DFT results

With GW (G0W0@r2SCAN), we obtain for CdPb3Sn2Se4Te2 in C2 a calculated band gap of 0.39 eV.
With PBEsol+DMFT, we obtain for TaNbRu in Fmm2 a calculated band gap of 0.00 eV.
With MS-B86bl, we obtain for RhAl3 in Cmcm a calculated band gap of 0.00 eV.
Calculations on SrMg3Ag2 in P6/mmm with HSE12 yield a calculated band gap of 0.00 eV.
With DFT-HSE06, we obtain for ZnTe in F-43m (+1.5% shear strain between [110] and [001]) a calculated band gap of 2.18 eV. Experiment gives unstrained ZnTe (F-43m) a band gap of 2.26 eV.
With LDA (VWN), we obtain for FrCu3S2 in P-3m1 a calculated band gap of 1.60 eV.
With HISS, we obtain for Pd3Ge in Pm-3m a calculated band gap of 0.00 eV.
With LC-ωPBE, we obtain for CaMg2CdO4 in Cmmm a calculated band gap of 9.27 eV.
With DFT-HSE06, we obtain for InGa3Al2As6 in P3m1 a calculated band gap of 1.04 eV.
Calculations on CsRbTe2 in Pmc21 (+2% (001) biaxial strain, out-of-plane dimension fixed) with DD-r2SCANH yield a calculated band gap of 2.46 eV.
Calculations on Ga5AlN6 in Cmmm with DFT-HSE06 yield a calculated band gap of 2.02 eV.
With M08-HX, we obtain for InAlAsP in P-4m2 a calculated band gap of 3.67 eV.
Calculations on Al3AsSb2 in I-4m2 with RS-DDH yield a calculated band gap of 1.46 eV.
With TPSSh, we obtain for AgGaS2 (silver gallium sulfide) in I-42d (lattice fixed to that of AgInS2) a calculated band gap of 1.56 eV. Measurements on unstrained AgGaS2 (I-42d) find a band gap of 2.67 eV.
Calculations on tetragonal scheelite bismuth vanadate in I41/a with DFT (LDA) yield a calculated band gap of 2.03 eV.
Calculations on Hf2Zr4TiVN4 in Imm2 with PBEsol+DMFT yield a calculated band gap of 0.00 eV.
With WC, we obtain for BaRhCoSb2 in I-4m2 a calculated band gap of 0.00 eV.
Calculations on Ba2NF in R-3m with HSEsol+SOC yield a calculated band gap of 1.82 eV.
Calculations on Na2AlI3 in Immm with DFT-r2SCAN yield a calculated band gap of 2.02 eV.
Calculations on Mg3CdO4 in P4/nmm with DFT-r2SCAN yield a calculated band gap of 1.93 eV.
Calculations on chalcopyrite CuGaSe2 in I-42d (-1.6% uniaxial strain along [100]) with WC (remark: doubtful: the gap is so narrow that the bands may be crossed or inverted) yield a calculated band gap of 0.11 eV. In experiments on unstrained CuGaSe2 (chalcopyrite, I-42d), the band gap is 1.67 eV.
Calculations on TiRu2PtAl2 in Cmmm with DFT-r2SCAN yield a calculated band gap of 0.00 eV.
Calculations on ZnPb4S2Te3 in R3m with DFT-HSE06 yield a calculated band gap of 0.80 eV.
With DFT-PBEsol, we obtain for V3Mo in C2/m a calculated band gap of 0.00 eV.